Simulation summary

With r2SCAN, we obtain for Fe3Sb (#223) a maximum local moment m_max of 2.75 Bohr magnetons, a saturation magnetization of 1.64 T, a magnitude of the spin polarisation P at the Fermi energy of 55 % and an energy of the lowest non-ferromagnetic order relative to the ferromagnetic state of 99 meV per magnetic atom. Calculations on inverse Heusler Fe2CoGe with r2SCAN yield a maximum local moment m_max of 2.84 Bohr magnetons, a saturation magnetization of 1.49 T, a magnitude of the spin polarisation P at the Fermi energy of 40 % and an energy of the lowest non-ferromagnetic order relative to the ferromagnetic state of 98 meV per magnetic atom. In experiments on it, the saturation moment per atom is 1.25 μB (polycrystal, 5 K, SQUID magnetometry at 5 T).